Within DFT-r2SCAN, tetragonal Zn2SeS (P-4m2) is found to have a volume per atom of 21.1 Å³ per atom.

Within r2SCAN+rVV10, a statistically disordered mixed crystal of Bi2Te2Se0.867S0.133 (R-3m) is found to have a volume per atom of 32.9 Å³ per atom.

Within r2SCAN+rVV10, a statistically disordered mixed crystal of ZrS1.875Se1.125 (P2_1/m) is found to have a volume per atom of 22.2 Å³ per atom.

A statistically disordered mixed crystal of Zr4.5Y1.5FeSb2 (P-62m) was studied in r2SCAN+rVV10 (remark: The cell didn't keep the structure that is given, since the atoms of one kind of site moved 0.14 Å together, so its values are those of a distorted form), where its volume per atom equals 22.6 Å³ per atom.

A statistically disordered mixed crystal of Cu2ZnSi0.667Ge0.333Te4 (I-42m) was studied in r2SCAN+rVV10, where its volume per atom equals 26.4 Å³ per atom.

A statistically disordered mixed crystal of Zr3Si0.5As0.5 (P4_2/n) was studied in DFT-r2SCAN, where its volume per atom equals 20.7 Å³ per atom.

tetragonal Nb4BaO6 (P4/mmm) was studied in DFT-r2SCAN, where its volume per atom equals 13.1 Å³ per atom.

Within DFT-r2SCAN, a statistically disordered mixed crystal of V0.75Cr0.25B (Cmcm) is found to have a volume per atom of 8.8 Å³ per atom.

Within DFT-r2SCAN, a statistically disordered mixed crystal of Re0.5Ru0.5 (P6_3/mmc) is found to have a volume per atom of 14.1 Å³ per atom.

cubic Sr(NO3)2 (strontium nitrate) (Pa-3) was studied in DFT-r2SCAN, where its volume per atom equals 13.0 Å³ per atom. When it is measured, the volume is 13.29 Å³/atom (173 K, diffraction).

A statistically disordered mixed crystal of Ge0.062Ni0.938O (Fm-3m) was studied in r2SCAN+U, where its volume per atom equals 9.4 Å³ per atom.

Within DFT-r2SCAN, a statistically disordered mixed crystal of YMgIn0.238Al0.762 (P-62m) is found to have a volume per atom of 24.1 Å³ per atom.